infinite-layer FeSrO2 by r2SCAN+U → G-modulus 67.9 GPa, elastic modulus (E) 170 GPa
rhombohedral MgPb2TeO6 (R-3, No. 148) by r2SCAN with spin-orbit coupling → spin splitting at the top of the valence band with the r2SCAN meta-GGA 0.000 meV, r2SCAN-calculated Rashba SOC parameter α of the VB edge 0.00 eV Å, r2SCAN spin splitting at the conduction band minimum 0.000 meV, Rashba parameter at the conduction band minimum (r2SCAN) 0.00 eV Å, valley splitting energy at the top of the valence band with the r2SCAN meta-GGA 0.000 meV
cubic Bi4Pd3Zr3 (I-43d, No. 220) by DFT-PBE → cell volume per atom 22.6 Å³ per atom
rhombohedral P (R-3m, No. 166) by r2SCAN+rVV10 → cell volume per atom 15.9 Å³ per atom [expt.: P (Cmce): volume = 19.03 Å³/atom (293 K, diffraction)]
hexagonal LuHSe (P6_3/mmc, No. 194) by HSEsol → magnetization M 0.00 μB/atom
GdClF (R3m) by r2SCAN+rVV10 (remark: the magnetic order is undecided) → magnetization M 2.67 μB/atom
tetragonal CdCaF4 (P4/mmm, No. 123) by hybrid DFT (HSE06) → computed band gap 6.38 eV
monoclinic Sc2BiSe3I3 (P2_1/m, No. 11) by hybrid DFT (HSE06) → computed lowest direct bandgap 2.53 eV
monoclinic FeMn2F6 (C2/m, No. 12) by r2SCAN+U (remark: the magnetic order is undecided) → magnetization M 0.00 μB/atom
VF2 (P21212) by r2SCAN+U+rVV10 → transport spin polarization for the optimal current direction 0.0 %, maximum altermagnetic splitting ΔE_max 0.00 eV, mean altermagnetic band splitting 0.000 eV, altermagnetic (AM) stabilisation energy ΔE = min(E_non-AM) − min(E_AM) -0.5 meV per magnetic atom
LiBO2 (I-42d) by BEEF-vdW → computed lowest direct bandgap 7.75 eV [expt.: LiBO2 (P21/c): optical gap = 7.56 eV (vacuum-UV transmission cutoff)]
tetragonal CoNa5O2S (P4/mmm, No. 123) by DFT (r2SCAN) → mass density 2.39 g/cm³, energy relative to the most stable decomposition products 6 meV atom⁻¹, atomization energy per atom 3.34 eV atom⁻¹
cubic SnNiMnLi (F-43m, No. 216) by DFT-PBE → mass density 6.93 g/cm³, energy relative to the most stable decomposition products 43 meV atom⁻¹, atomization energy per atom 3.56 eV atom⁻¹, total density of states (TDOS) at E_F 0.18 per eV per atom
monoclinic Au2AgK3Sb2 (C2/m, No. 12) by DFT (r2SCAN) → magnetization M 0.00 μB/atom
CeIr2Al5 (Immm) by DFT (r2SCAN) → magnetization M 0.00 μB/atom
cubic RhHf (Pm-3m, No. 221) by DFT-PBE → magnetization M 0.00 μB/atom
orthorhombic CeBaO3 (Pnma, No. 62), no spin by DFT (r2SCAN) → incompressibility 120 GPa
BaAgP (P-6m2) by DFT-PBEsol → magnetization M 0.00 μB/atom
rhombohedral LiTmTe2O6 (R3, No. 146) by r2SCAN+rVV10 → mass density 5.61 g/cm³
orthorhombic RhMnKS3 (Cmcm, No. 63) by DFT (r2SCAN) → stabilization energy of the most stable spin configuration found, collinear or not, relative to the trial's own configuration 0.0 meV per magnetic atom, noncollinear stabilization energy with the crystal structure held fixed 0.0 meV per magnetic atom, energy lowering from the most stable collinear to a non-collinear spin structure 0.0 meV per magnetic atom, stabilisation energy of non-coplanar magnetic order with respect to the lowest-energy planar or collinear order 0.0 meV per magnetic atom, energy of the FM state above the lowest magnetic order (collinear or noncollinear) 144 meV per magnetic atom, magnetisation μ₀M with spins free to rotate 0.00 T
rhombohedral Be2Ba2O3Te (R32, No. 155) by DFT-PBE → magnetization M 0.00 μB/atom
LiMn3Se4 (I-42m) by DFT (r2SCAN) → site magnetic moment (max.) 4.11 μB, net magnetization 0.00 T, abs((N_↑ − N_↓)/(N_↑ + N_↓)) at E_F 0.0 %, E(lowest non-FM order) − E(FM) -8 meV per magnetic atom
rhombohedral AlBiO3 (R3c, No. 161) by r2SCAN+D4 → mass density 8.57 g/cm³, energy relative to the most stable decomposition products 38 meV atom⁻¹ [expt.: density = 8.201 g/cm³ (perovskite, from unit-cell volume)]
tetragonal SnK2O2F2 (I4/mmm, No. 139) by r2SCAN+rVV10 → magnetization M 0.00 μB/atom